First-principles data

DFT-HSE06 run on AlCu2Sr in P6_3/mmc (remark: without LO-TO splitting) finished: highest zone-center phonon = 306 cm-1
PET-OMat-S (machine-learned potential) run on Zn3SnTe4 in I-42m (remark: without LO-TO splitting) finished: highest zone-center phonon = 168 cm-1
MACE-MPA-0 (machine-learned potential) run on GaSc2P in Cmcm, +1% biaxial strain parallel to (001) (remark: without LO-TO splitting) finished: highest zone-center phonon = 343 cm-1
DFT-r2SCAN run on GaRuMg in I4mm (remark: without LO-TO splitting) finished: highest zone-center phonon = 323 cm-1
HISS run on Sn3Ba2O8 in C2/m, (001) plane strained biaxially by +1.5%, remaining dimensions unchanged (remark: without LO-TO splitting) finished: highest zone-center phonon = 646 cm-1
DFT-PBEsol run on SnCsCl2Br in Cm (remark: without LO-TO splitting) finished: highest zone-center phonon = 91 cm-1
DFT-PBEsol run on Cu3Ag2Pt in P-6m2 (remark: without LO-TO splitting) finished: highest zone-center phonon = 225 cm-1
MEAM (force field) run on NiV5 in P2/m, (001) plane strained biaxially by +1.5%, remaining dimensions unchanged (remark: without LO-TO splitting) finished: highest zone-center phonon = 299 cm-1
MACE-MPA-0 (machine-learned potential) run on BiYNa2Se4 in P2/m, lattice fixed to that of Na2AcBiSe4 (remark: without LO-TO splitting) finished: highest zone-center phonon = 188 cm-1
PET-OMAD-S (machine-learned potential) run on SnZnAg in F-43m (remark: without LO-TO splitting) finished: highest zone-center phonon = 156 cm-1
DFT-r2SCAN run on Hg3Mg3Se5Te in P3m1, lattice fixed to that of Cd3Hg3Se5Te (remark: without LO-TO splitting) finished: highest zone-center phonon = 284 cm-1
DFT-PBEsol run on RuCaO4 in I4_1/a, -1% biaxial strain parallel to (001) (remark: without LO-TO splitting) finished: highest zone-center phonon = 824 cm-1
DFT-PBEsol run on MoGdN3 in Cmcm (remark: without LO-TO splitting) finished: highest zone-center phonon = 913 cm-1
SevenNet-0 (machine-learned potential) run on chalcopyrite ZGP in I-42d (remark: without LO-TO splitting) finished: highest zone-center phonon = 307 cm-1 [measured: highest zone-centre phonon = 399 cm⁻¹ (optical phonon spectroscopy)]
DFT-PBEsol run on B20 manganese monogermanide (remark: without LO-TO splitting) finished: highest zone-center phonon = 312 cm-1
MACE-MPA-0 (machine-learned potential) run on rock-salt ScSe in Fm-3m (remark: without LO-TO splitting) finished: highest zone-center phonon = 193 cm-1
DFT-PBEsol run on CsLiS in P-6m2 (remark: without LO-TO splitting) finished: highest zone-center phonon = 363 cm-1
DFT-PBEsol run on CuPt5 in P-62m (remark: without LO-TO splitting) finished: highest zone-center phonon = 190 cm-1
DFT-HSE06 run on RuCoAl in Cmcm (remark: without LO-TO splitting) finished: highest zone-center phonon = 397 cm-1
CHGNet 0.3.0 (machine-learned potential) run on V2Ni2PtPd in Pmm2, -1% biaxial strain in the (100) plane (remark: without LO-TO splitting) finished: highest zone-center phonon = 214 cm-1
EAM (force field) run on AuPtPd2 in P4/mmm, lattice fixed to that of Pd2CoAu (remark: without LO-TO splitting) finished: highest zone-center phonon = 204 cm-1
MACE-MPA-0 (machine-learned potential) run on Fe3Si in Fm-3m, -3.6% uniaxial strain along [110], other dimensions held (remark: without LO-TO splitting) finished: highest zone-center phonon = 340 cm-1
DFT (LDA) run on LiYO2 in R-3m (remark: without LO-TO splitting) finished: highest zone-center phonon = 818 cm-1
DFT-PBEsol run on ZnHgCd4S6 in P3m1, lattice fixed to that of Cd4HgZnSe6 (remark: without LO-TO splitting) finished: highest zone-center phonon = 269 cm-1